{"compound": "(110)-oriented Ru3Ti2Y surface", "space_group": "P4/mmm", "system": "4.4 Å thick film", "method": "BLYP", "theoretical band-gap energy [eV]": 0.00}
{"compound": "(11-20)-oriented CuAgCo2 surface", "space_group": "R3m", "system": "3.9 Å thick film", "method": "HSE12s", "theoretical band-gap energy [eV]": 0.00}
{"compound": "Zr2S3Se", "space_group": "Pmn21", "system": "two-dimensional crystal, 2 layers thick", "method": "HSE06+D3", "theoretical band-gap energy [eV]": 1.54}
{"compound": "Ni3Si4", "space_group": "C2/m", "method": "hybrid DFT (HSE06)", "theoretical band-gap energy [eV]": 0.00}
{"compound": "(100)-oriented Au2CaSi2 surface", "space_group": "I4/mmm", "system": "12.9 Å thick film", "method": "PBEsol+D3(BJ)", "theoretical band-gap energy [eV]": 0.00}
{"compound": "GaInSb2", "space_group": "P4/mmm", "method": "DFT (LDA)", "theoretical band-gap energy [eV]": 0.00, "measured": "Ga0.5In0.5Sb (alloy, F-43m): band gap = 0.43 eV"}
{"compound": "(101)-oriented BiSr2F2 surface", "space_group": "I4/mmm", "system": "3.9 Å thick film", "method": "hybrid DFT (HSE06)", "theoretical band-gap energy [eV]": 0.00}
{"compound": "Ir8V", "space_group": "I4/mmm", "method": "hybrid DFT (HSE06)", "theoretical band-gap energy [eV]": 0.00}
{"compound": "IrPt3", "space_group": "Pm-3m", "system": "(111) surface, 13.5 Å film", "method": "hybrid DFT (HSE06)", "theoretical band-gap energy [eV]": 0.00}
{"compound": "(11-20)-oriented Mo2NbTiN4 surface", "space_group": "P-6m2", "system": "5.7 Å thick film", "method": "vdW-DF-cx", "theoretical band-gap energy [eV]": 0.00}
{"compound": "(110)-oriented perite BiPbO2Cl surface", "system": "5.1 Å thick film", "method": "hybrid DFT (HSE06)", "theoretical band-gap energy [eV]": 3.92, "measured": "BiPbO2Cl (Cmcm): optical gap = 2.45 eV (at an unstated temperature, by diffuse reflectance, on a powder)"}
{"compound": "ZnAgHf", "system": "film, in (10-10) orientation,, roughly 13 angstroms thick, using the ordered phase's crystallographic axes", "method": "hybrid DFT (HSE06)", "theoretical band-gap energy [eV]": 0.00}